akimotoite (MgSiO3) [R-3] by HSE06 => computed band gap Eg 7.6 eV [experimental value: MgSiO3 (enstatite, Pbca): band gap 8.8 eV (300 K, normal-incidence specular reflectance)]
tetragonal Zr₂Nb₃C₂N₃ [I4mm, No. 107] by PET-MAD-S 1.6 (machine-learned potential) => bulk modulus B0 236 GPa
cubic MgZnSc₄O₈ [F-43m, No. 216] by PBEsol => effective mass of electrons 0.55 m0
Sr3ZrTiRuO9 [P3m1] by r²SCAN => magnetization M 0.1 μB per atom
monoclinic CrMnSi₂ [P2₁, No. 4] by PBE => unit-cell parameter a 4.577 Å, b-axis lattice constant 4.544 Å, c lattice constant 4.585 Å, crystal density 5.680 g cm⁻³, average nearest-neighbor distance 2.307 Å, conventional unit-cell parameter β 90.54 deg
chalcopyrite AgGaS₂ by HSE06@PBE => computed band gap Eg 2.0 eV [experimental value: band gap 2.73 eV]
CoNiCu2 [Imm2], +3% uniaxial strain along [001], other dimensions held by PBEsol => mean density of states in a window of roughly ±0.2 eV centred on EF 1.104 states/eV per atom, ⟨vF⟩ 2.445 10⁵ m/s, spin polarization around the Fermi energy -66.81 %, max. atomic spin moment ms 1.609 μ_B, uniaxial tensile stress (negative in compression) 8.789 GPa
tetragonal TiWAl₆ [P4/mmm, No. 123] by EAM (force field) (remark: doubtful: it relaxed to a cell whose proportions differ from the given one's by over 8%) => softest optical mode frequency at q = 0 (negative if unstable) 84.98 cm⁻¹
Bi₂S₃, isolated sheet, strained +2% along both in-plane axes by LDA => ionisation energy 6.6 eV
tetragonal HgMgSeTe [P4/mmm, No. 123] by r²SCAN => mean density of states in a window of roughly ±0.2 eV centred on EF 0.232 states/eV per atom, ⟨vF⟩ 7.717 10⁵ m/s
rhombohedral Al₂PAs [R3m, No. 160], ε_biax = -1% in the (0001) plane by PBE0@PBE => computed Eg^dir 3.612 eV
monoclinic In₂AlP₂As [Cm, No. 8], uniaxially strained by +2% along [010] by LDA => ΔE vs. the undeformed cell 2.831 meV per atom, uniaxial tensile stress (negative in compression) 1.862 GPa
trigonal In₂BSb₃ [P-3m1, No. 164] by PBEsol => volume 23 Å3/atom
monoclinic SnPtS₂Te₂ [P2/m, No. 10], +1.5% biaxial (001) strain at constant perpendicular cell length by optB86b-vdW => mean density of states in a window of roughly ±0.2 eV centred on EF 0.217 states/eV per atom
W3MoSe6Te2 [Pm], -2.4% biaxial strain in the (001) plane by PBE (remark: doubtful) => effective mass of electrons 0.40 m0
hexagonal BN [P-6m2, No. 187], ε_biax = +4.5% in the (0001) plane by rev-vdW-DF2 (remark: doubtful) => effective mass of electrons 1.01 m0